Calculated properties

SrCuO2 [Cmcm] (-3% biaxial strain in the (010) plane) was studied in PET-OMAD-S (machine-learned potential) (remark: without LO-TO splitting), where its top zone-centre optical mode equals 638 cm^-1. Experiment gives unstrained SrCuO2 (Cmcm) a highest zone-centre phonon of 580 cm⁻¹ (single crystal, polarized far-infrared reflectivity fit).

Within AM05, Sn₃Cu₂ [#164] is found to have a volume per atom of 21 Å³ per atom.

Fe₂LaC₂ [#139] (+3% biaxial strain in the (001) plane) was studied in DFT-r2SCAN, where its lowest optical phonon frequency at Γ (imaginary shown as negative) equals 93.79 cm^-1.

Within r2SCANh, SnCdCu₂S₂TeSe [#1] (remark: doubtful: it includes the strain energy of another functional's geometry) is found to have an alloy formation enthalpy from the C2 parent compounds Cu₂CdSnS₂Se₂ and Cu₂CdSnS₂Te₂ of 5.663 meV/atom.

Within optB88-vdW, ZrSiC₂ [#31] is found to have a calculated E_gap of 0.0 eV.

BeCdSe2 [Cm] (-2.25% biaxial strain in the (010) plane, other dimensions held) was studied in DFT-HSE06, where its calculated smallest valence-to-conduction band gap at the same k-point equals 2.737 eV.

CdAs₂ [#98] was studied in r2SCAN+rVV10, where its calculated smallest valence-to-conduction band gap at the same k-point equals 1.135 eV.

Within DFT-r2SCAN, Al2CN2O2 [P63/mmc] is found to have a lowest optical phonon frequency at Γ (imaginary shown as negative) of 17.71 cm^-1, a relative permittivity εr (electronic contribution, averaged over directions) of 3.233, a direction-averaged n(0) of 1.798 and an optical anisotropy Δn (ne − no) of 0.211.

Within DFT-HSE06, MoMgSe₄ [#13] is found to have an electronic DOS in a window of about ±0.4 eV centered on the Fermi energy of 0.195 states/eV per atom.

Al₂Au₃PdMg₄ [#5] was studied in DFT-r2SCAN (remark: doubtful), where its alloy formation enthalpy from the Immm parent compounds Mg₂Pd₂Al and Mg₂Au₂Al equals -10.49 meV/atom.

Within DFT-r2SCAN, Li₂RbCsI₄ [#44] (+1% biaxial strain in the (100) plane) is found to have a volume per atom of 42 Å³ per atom.

Zn₃Ca [#221] was studied in MS1, where its electronic DOS in a window of about ±0.2 eV centered on the Fermi energy equals 0.505 states/eV per atom and its mean carrier speed at the Fermi energy equals 8.252 10⁵ m/s.

Within rSCAN, AlZrGe [#189] is found to have a formation energy of -0.5 eV per atom.

Within GAM, BiSr₂Br₂ [#139] (remark: doubtful) is found to have an electronic DOS in a window of about ±0.2 eV centered on the Fermi energy of 0.702 states/eV per atom.

Within evGW0@r2SCAN, RuYNaH₆ [#216] is found to have a calculated E_gap of 4.1 eV.

ordered RhZn₀.₅Mg₀.₅ [#123] was studied in AM05, where its volume per atom equals 14 Å³ per atom.

Within MACE-MPA-0 (machine-learned potential), VCu₂LiS₃Se [#8] is found to have a shear sound speed (polycrystalline) of 2.072 km/s and a ΘD (elastic) of 242.3 K.

Within PET-OMat-S (machine-learned potential), NiTi₂La [#123] is found to have a C44 of 30.48 GPa, a Hill-averaged Poisson ratio of 0.288, a vL (polycrystal) of 4.270 km/s, a shear sound speed (polycrystalline) of 2.331 km/s and a ΘD (elastic) of 289.9 K.

Within DFT-r2SCAN, CaP [#187] is found to have a volume per atom of 24 Å³ per atom.

Zn₅CdS₅Se [#156] was studied in DFT-PBEsol, where its C13 equals 44.99 GPa, its C33 equals 135.7 GPa, its C44 equals 24.58 GPa, its Hill-averaged Poisson ratio equals 0.321, its vL (polycrystal) equals 4.937 km/s and its shear sound speed (polycrystalline) equals 2.534 km/s.

MoVSi₃Ge [#8] was studied in vdW-DF2, where its electronic DOS in a window of about ±0.2 eV centered on the Fermi energy equals 0.406 states/eV per atom.

InNa₂SbI₆ [#146] was studied in DFT-PBEsol (remark: without LO-TO splitting), where its top zone-centre optical mode equals 146 cm^-1.

GeSi₅ [#119] (-2.4% uniaxial strain along [001], other dimensions held) was studied in rev-vdW-DF2, where its strain energy equals 5.593 meV/atom and its σ (uniaxial, tension positive) equals -3.583 GPa.

Within HSE06+D3(BJ), LuFClI [R3m] is found to have a volume per atom of 23 Å³ per atom.